Computed values

We ran PBEsol on tetragonal HfZrCN (P4/mmm) (remark: without LO-TO splitting) and found that its highest-frequency Γ mode without LO–TO splitting is 553 cm-1.
We ran PBEsol on trigonal In$_2$CS (P3m1) (remark: doubtful) and found that its isotropic shear modulus μ (Hill approximation) is 30.94 GPa, its VRH Young's modulus is 81.37 GPa, its elastic constant C$_{11}$ is 134.8 GPa, its elastic constant C$_{12}$ is 61.95 GPa, its elastic constant C$_{13}$ is 32.79 GPa and its elastic constant C$_{33}$ is 136.5 GPa.
We ran PBEsol on trigonal Mg$_2$Zn$_2$S$_3$Se (P3m1) and found that its volume is 21.6 Å3/atom.
When cubic Ba$_2$ZrTiO$_6$ (Fm$\bar{3}$m) is calculated with LAK, the volume is 14.1 Å3/atom.
We ran PBE on tetragonal In$_2$AlN$_3$ (I$\bar{4}$m2) and found that its volume is 14.1 Å3/atom.
When anti-CdCl2-type Cs$_2$O is calculated with PBE, the volume is 38.1 Å3/atom. Measurements on it find a volume of 33.10 Å³/atom (diffraction).
We ran PW91 on trigonal HfVN$_2$ (P$\bar{3}$m1) and found that its DOS at the Fermi level is 0.471 states/eV per atom, its Fermi-surface average of v$_F$ is 3.213 10⁵ m/s, its near-E$_F$ spin polarization is 17.45 % and its largest on-site spin moment is 0.921 μ_B.
When cubic TiAs (Fm$\bar{3}$m) is calculated with LDA, the density of electronic states g(E) within roughly 0.2 eV on either side of the Fermi level is 0.709 states/eV per atom, the Fermi-surface average of v$_F$ is 4.691 10⁵ m/s and the total energy with respect to the P63/mmc structure is 101.5 meV atom⁻¹.
We ran PBEsol on Mg3CTe (Pm-3m) (+1.2% biaxial strain in the (001) plane) and found that its total energy per atom referenced to zero strain is 2.263 meV atom⁻¹ and its ⟨σ$_∥$⟩ (tension positive) is 1.684 GPa.
When tetragonal Sr$_3$Ir$_2$O$_7$ (I4/mmm) is calculated with PBEsol, the volume is 13.1 Å3/atom.
We ran WC on tetragonal Li$_2$MgNb$_2$O$_7$ (I4/mmm) and found that its electron effective mass m* is 0.42 m0.
When hexagonal TiS$_2$ (P6$_3$/mmc) ([0001] axis strained uniaxially by -1%) is calculated with rVV10, the total energy per atom referenced to zero strain is 0.348 meV atom⁻¹ and the uniaxial stress σ (positive in tension) is -0.523 GPa.
We ran PBEsol on TlGaSeTe (P42/mcm) and found that its density is 7.261 g cm⁻³, its average nearest-neighbor distance is 2.731 angstrom, its a-axis lattice constant is 8.191 angstrom and its unit-cell parameter c is 6.554 angstrom.
We ran PET-MAD-S 1.6 (machine-learned potential) on Y3CdAlS7 (P63) (+1.5% biaxial strain in the (0001) plane, other dimensions held) and found that its total energy per atom referenced to zero strain is 3.386 meV atom⁻¹ and its ⟨σ$_∥$⟩ (tension positive) is 1.567 GPa.
When tetragonal TiCrC$_2$ (P4/mmm) is calculated with PBE (remark: doubtful; without LO-TO splitting), the highest-frequency Γ mode without LO–TO splitting is 709 cm-1.
We ran r2SCAN+D3(BJ) on beta-BiI (C2/m) ((100)-plane biaxial strain: +3.6%) and found that its calculated VBM–CBM gap is 0.55 eV. In experiments on BiI (C2/m), the band gap is 0.12 eV (at 316 K, by angle-resolved photoemission, on a single crystal).
We ran PBE on Nd2YCo6Pb3 (P63/mmc) and found that its a-axis lattice constant is 5.570 angstrom and its unit-cell parameter c is 16.62 angstrom.
We ran PBE on HfS2 (Fd-3m) (+1% biaxial strain in the (111) plane) and found that its volume is 23.7 Å3/atom.
We ran r2SCAN+D3(BJ) on monoclinic CuGaI$_4$ (P2/m) (P = 1.5 GPa) and found that its volume is 29.2 Å3/atom. As measured, CuGaI4 (I-4) at ambient pressure has a volume of 35.91 Å³/atom (diffraction).
We ran PBEsol+D3 on ordered Mg$_{0.5}$Cd$_{0.5}$Cl$_{2}$ (P2/m) and found that its electron effective mass m* is 0.37 m0.
We ran MACE-MPA-0 (machine-learned potential) on CuIn3 (Pm-3m) and found that its enthalpy of formation is 0.18 eV atom⁻¹.
We ran PBEsol on AlScO3 (Pnma) and found that its calculated VBM–CBM gap is 3.44 eV.
We ran PBEsol on ScCoSi (Pnma) (-1.5% uniaxial strain along [100]) and found that its total energy per atom referenced to zero strain is 1.695 meV atom⁻¹ and its uniaxial stress σ (positive in tension) is -2.666 GPa.
When hexagonal Mn$_6$RuPd (P$\bar{6}$m2) is calculated with WC (remark: doubtful: it includes the strain energy of another functional's geometry), the enthalpy of formation is 0.01 eV atom⁻¹.